Calculated properties

[PBEsol] tetragonal perovskite BaTiO3, Y atom occupying a Ba lattice site (Y_Ba), 1 in 8: energy of substitution = -0.38 eV
[PET-OMat-S (machine-learned potential)] rhombohedral NiB4 (11-20) surface (space group R-3m, No. 166), 10.1 Å film: surface energy = 2.00 J/m²
[HSE06] Y5Ir2Pb (space group Fmmm): electronic density of states near the Fermi level (within about 0.4 eV) = 0.755 states/eV per atom
[rVV10] Pd2Te2SeS, B atom occupying a Se lattice site (B_Se) in a sheet, 1 in 4: electronic density of states near the Fermi level (within about 0.4 eV) = 0.537 states/eV per atom
[LDA] L12 NbRu3: electronic density of states near the Fermi level (within about 0.4 eV) = 1.120 states/eV per atom
[HSE06] monoclinic ordered MnSi0.5Ge0.5 (space group P21, No. 4): net magnetization = 1.20 μB per atom; vs expt.: MnSi0.5Ge0.5 (alloy, B20 cubic chiral, P213): saturation moment per atom 0.5 μB (high-field magnetization)
[PBEsol] monoclinic YWN3 (010) surface (space group C2/m, No. 12), 7.1 Å film: ionisation energy = 4.70 eV
[r2SCAN+D3(BJ)-ATM] Y4N3 (space group R-3m): electronic density of states near the Fermi level (within about 0.2 eV) = 0.230 states/eV per atom
[PBEsol+DMFT] tetragonal FeCo2Al3 (110) surface (space group P4/mmm, No. 123), 4.0 Å film: largest long-lived d-shell local moment in the paramagnetic state = 1.714 μ_B, maximum equal-time d-shell moment = 2.237 μ_B
[HSE06] Pd4Bi3 (space group I4/mmm) (remark: doubtful: it includes the strain energy of another functional's geometry): ΔE_f = -0.41 eV per atom
[PET-OMat-S (machine-learned potential)] tetragonal Fe8Ni (110) surface (space group I4/mmm, No. 139), 11.9 Å film: surface energy = 2.52 J/m²
[HSE06] HfZrCS (space group P-6m2): electronic density of states near the Fermi level (within about 0.4 eV) = 0.175 states/eV per atom
[HSE06] orthorhombic ordered InSe0.5S0.5 (110) surface (space group Pmn21, No. 31), 7.6 Å film: ionisation energy = 6.02 eV
[optPBE-vdW] tetragonal CoNbGe2 (space group P4/nmm, No. 129), neutral interstitial Ge (Ge_i), 32-atom cell: electronic density of states near the Fermi level (within about 0.4 eV) = 0.640 states/eV per atom
[r2SCAN] rhombohedral Mg3Ag4Al (space group R-3m, No. 166), neutral Mg-on-Al antisite (Mg_Al), 32-atom cell: electronic density of states near the Fermi level (within about 0.4 eV) = 0.259 states/eV per atom
[PET-OMAD-S (machine-learned potential)] trigonal Ca2MgAg3 (space group P-3m1, No. 164) (remark: without LO-TO splitting): highest-frequency Γ mode without LO–TO splitting = 213 1/cm
[LDA] orthorhombic ordered CdS0.6Te0.4 (100) surface (space group Imm2, No. 44), 4.3 Å film (remark: doubtful: it includes the strain energy of another functional's geometry): surface energy = 0.35 J/m²
[PBEsol] VRh2, (100)-oriented film, about 10 Å thick, with Pt for the outermost Rh: nearest-neighbor distance averaged over all atoms = 2.480 angstrom, z_max − z_min of the atomic positions = 9.578 angstrom, nearest-neighbour distance from a substitution site to the rest of the slab = 2.604 angstrom
[HSE06+D3] monoclinic TiSnPtS4Se2 (space group Cm, No. 8): mean atomic volume = 21.5 Å³ per atom
[WC] monoclinic Cs2HOCl (space group P21/m, No. 11): electron band mass = 0.41 mₑ
[PBEsol] La3RhNi2Sn3, (10-10)-oriented film, about 13 Å thick (on the ordered crystal's own axes): E_vac − E_F = 2.79 eV
[r2SCAN] tetragonal MoPd7 (space group I4/mmm, No. 139): mean atomic volume = 14.9 Å³ per atom
[HSE06] tetragonal SrCuSF (100) surface (space group P4/nmm, No. 129), 17.5 Å film: CBM depth below vacuum = 1.74 eV
[HSE06] hexagonal Y3NiGa3Si2 (10-10) surface (space group P-62m, No. 189), 17.6 Å film: theoretical band gap = 0.00 eV